Calculated properties

Cr-Co-Pt compound CrCoPt₂ in P4/mmm by DFT (r2SCAN) -> maximum local moment m_max 3.17 Bohr magnetons, saturation magnetisation μ_0M_s 0.25 T, Fermi-level spin polarization magnitude 78 %, lowest energy among non-FM spin configurations, referenced to FM -153 meV per magnetic atom
Bi3O4Cl in C2/c by r²SCAN+rVV10 -> mass density 8.14 g/cc, energy relative to the most stable decomposition products 11 meV/atom, cohesion energy 3.95 eV atom⁻¹
lithium silver copper iodide LiAgCu₂I₄ in P4̄2m by hybrid DFT (HSE06) -> computed smallest direct gap 3.07 eV
Cs₂I₅Br in Pm by hybrid DFT (HSE06) -> average volume per atom 59.8 Å³/atom
IrTe₂I in Iba2 by r²SCAN+rVV10 -> mass density 8.42 g/cc, cohesion energy 3.85 eV atom⁻¹
lead chloride PbCl₂ in P3 by r²SCAN+rVV10 -> mass density 5.64 g/cc, energy relative to the most stable decomposition products 53 meV/atom, cohesion energy 3.32 eV atom⁻¹; vs measured: PbCl2 (Pnma): cohesive energy = 797.8 kJ/mol (298.15 K, atomisation enthalpy at 298 K); PbCl2 (cotunnite, Pnma): density = 5.91 g/cm³
MnCo2 in P-3m1 by DFT (r2SCAN) -> ΔE_f -0.14 eV atom⁻¹
Na(NH₃)H in Cc by DFT (r2SCAN) -> mass density 1.13 g/cc, cohesion energy 2.81 eV atom⁻¹
ScCoSi2 in Cmcm by DFT (r2SCAN) -> mass density 4.85 g/cc, energy relative to the most stable decomposition products 19 meV/atom, cohesion energy 5.21 eV atom⁻¹, density of states at the Fermi level 0.24 per eV per atom
Li3P in Fm-3m by LAK -> mass density 1.64 g/cc; vs measured: Li3P (hexagonal, P63/mmc): density = 1.44 g/cm³ (calculated from X-ray cell)
MnSeS in Pmn21 by DFT (r2SCAN) -> ΔE_f -0.63 eV atom⁻¹
Mg-Pt-Zn compound MgPt₄Zn₃ in P4/mmm by DFT (r2SCAN) -> mass density 14.40 g/cc, energy relative to the most stable decomposition products -9 meV/atom, cohesion energy 4.32 eV atom⁻¹, density of states at the Fermi level 0.22 per eV per atom
CrVS3 in R3c by r²SCAN+rVV10 -> ΔE_f -1.12 eV atom⁻¹
Na₄SiO₄ in P1 by a learned potential, on a structure that the potential relaxed and DFT didn't -> MLIP-relaxed volume (no DFT relaxation) 13.63 Å³/atom, MLIP formation energy (MLIP-relaxed structure, no DFT relaxation) -2.294 eV atom⁻¹, MLP-predicted formation energy with respect to competing phases for a structure relaxed by the MLP only, without DFT 85 meV/atom; vs measured: Na4SiO4 (P-1): volume = 12.71 Å³/atom (diffraction), formation enthalpy = -2083 kJ/mol (298 K)
Al2Cr2S5 in P1 by DFT (r2SCAN) -> ΔE_f -1.07 eV atom⁻¹
AsHBr₂ in P2₁ by r²SCAN+D4 -> average volume per atom 24.5 Å³/atom